Simulation summary

With DFT-PBEsol, we obtain for BrClSr [R3̄m] (+0.5% biaxial strain in the (11-20) plane) a cell volume per atom of 30.2 Å3/atom.
With MACE-MPA-0 (machine-learned potential), we obtain for Ag₅Co [P4/mmm] a cell volume per atom of 16.9 Å3/atom.
With PET-MAD-S 1.6 (machine-learned potential), we obtain for Bi3Sb2Se [P-3m1] a cell volume per atom of 30.7 Å3/atom.
Calculations on Ag₂BaSi₂ [I4/mmm] with DFT-PBEsol yield a cell volume per atom of 20.9 Å3/atom.
With DFT-PBEsol, we obtain for Al₄Cu₂Rh [I4/mmm] a cell volume per atom of 14.4 Å3/atom.
Calculations on NbPtTa₂ [Fm3̄m] with DFT-PBEsol yield a cell volume per atom of 16.7 Å3/atom.
Experimentally, unstrained Si (Fd-3m) has a volume of 20.02 Å³/atom (diffraction). With WC, we obtain for hexagonal diamond Si [P6₃/mmc] (+0.5% uniaxial strain along [0001]) a cell volume per atom of 20.4 Å3/atom.
With SevenNet-0 (machine-learned potential), we obtain for Br₆MgSn [R3̄] (+3% biaxial strain in the (0001) plane) a cell volume per atom of 32.2 Å3/atom.
Experimentally, CTa2 (P-3m1) has a volume of 13.77 Å³/atom (293 K, diffraction). Calculations on alpha-CTa₂ with GAM yield a cell volume per atom of 13.6 Å3/atom.
Measurements on Au3In (Pmmn) find a volume of 17.98 Å³/atom (diffraction). With SG4, we obtain for Au₃In [Pm3̄m] a cell volume per atom of 17.8 Å3/atom.
With HSE06+D3(BJ), we obtain for CuC2N3 [Cmcm] a cell volume per atom of 13.6 Å3/atom.
Experiment gives Cl2Sn (Pnma) a volume of 26.49 Å³/atom (diffraction). With rVV10, we obtain for Cl₂Sn [C2/m] a cell volume per atom of 27.7 Å3/atom.
With DFT-PBEsol, we obtain for In7PAs6 [R3m] (at 8 GPa) a cell volume per atom of 24.9 Å3/atom.
Calculations on Ca₂O₄Pt [Imma] with DFT (r2SCAN) yield a cell volume per atom of 14.1 Å3/atom.
With r2SCAN+rVV10, we obtain for CdHg3S3Se [R3m] a cell volume per atom of 26.3 Å3/atom.
With PET-MAD-S 1.6 (machine-learned potential), we obtain for KLuSe₂ [P3̄m1] (+2% biaxial strain in the (10-10) plane) a cell volume per atom of 29.0 Å3/atom.
With DFT (LDA), we obtain for SnGe3Si6 [R3m] a cell volume per atom of 21.9 Å3/atom.
Calculations on AlTi₂W [P4/mmm] with PET-OMAD-S (machine-learned potential) yield a cell volume per atom of 15.8 Å3/atom.
Calculations on Na2PdH6 [Fm-3m] (+1% uniaxial strain along [001]) with DFT (r2SCAN) yield a cell volume per atom of 10.7 Å3/atom.
With DFT-PBEsol, we obtain for Al₃C₄Nb₃Si₂ [P3̄m1] a cell volume per atom of 12.2 Å3/atom.
Measurements on SSn (Pnma) at ambient pressure find a volume of 24.54 Å³/atom (diffraction). Calculations on alpha-SSn [Pnma] (at 3 GPa) with PET-OMAD-S (machine-learned potential) yield a cell volume per atom of 21.8 Å3/atom.
Calculations on ordered Hf₀.₅Zr₀.₅Cu₂ [F4̄3m] with HSEsol yield a cell volume per atom of 14.6 Å3/atom.
Calculations on In₅Mg₃Ni₄ [P4̄3m] with PET-OMat-S (machine-learned potential) yield a cell volume per atom of 19.6 Å3/atom.
With PET-OMat-S+D3(BJ) (machine-learned potential), we obtain for Na2PtI6 [R-3] (-1.5% uniaxial strain along [11-20]) a cell volume per atom of 33.2 Å3/atom.
With hybrid DFT (HSE06), we obtain for ordered Rb₀.₅Li₂.₅Bi [P3m1] a cell volume per atom of 27.3 Å3/atom.
Calculations on AlMo₂N₄V [P3m1] with DFT-PBEsol yield a cell volume per atom of 11.1 Å3/atom.
With DFT-PBEsol, we obtain for CsTaOBr4 [C2] a cell volume per atom of 29.9 Å3/atom.
Calculations on C₃NbSi₂ [P3m1] with vdW-DF yield a cell volume per atom of 12.2 Å3/atom.
Calculations on Al₃Co₄Ti [I4/mmm] with DFT (r2SCAN) yield a cell volume per atom of 11.7 Å3/atom.
Calculations on Au₂BaInZn [I4̄m2] with DFT (LDA) yield a cell volume per atom of 22.8 Å3/atom.
With r2SCAN+SOC, we obtain for ordered Sn₀.₅Ge₂.₅N₄ [F4̄3m] (-1.6% biaxial strain in the (001) plane) a cell volume per atom of 10.3 Å3/atom.
With DFT (r2SCAN), we obtain for Hf₂NZr [Immm] a cell volume per atom of 17.7 Å3/atom.